YCuGe (P63mc): calculated and measured properties

### Lattice constant a
| source | value | notes |
|---|---|---|
| experiment | 4.222 Å | polycrystal, powder X-ray diffraction |
| PBEsol | 4.201 Å | calculated |

### Lattice constant c
| source | value | notes |
|---|---|---|
| experiment | 7.331 Å | polycrystal, powder X-ray diffraction |
| PBEsol | 7.191 Å | calculated |